First-principles data

We ran PBEsol+DMFT on χ-C2Fe5 and found that its max. long-lived d moment (PM state) is 1.034 μB, its max. instantaneous d moment is 2.035 μB and its effective mass enhancement is 2.013. When the (010) surface of LuYO4 (space group Cm) (7.3 Å film) is calculated with HSEsol+SOC, the electron affinity χ is 1.21 eV. We ran WC on a CGa2Nb3(001) slab (space group P4_132) (8.8 Å thick) (remark: doubtful: it includes the strain energy of another functional's geometry) and found that its E_surf is 2.69 J m-2. We ran r2SCAN0 on epsilon-InSe (space group P-6m2) and found that its calculated largest energy gap near the Fermi level is 2.048 eV and its calculated E_gap (HOMO-LUMO) is 2.048 eV. In experiments on it, the band gap is 1.31 eV (4 K, near-band-edge photoluminescence peak).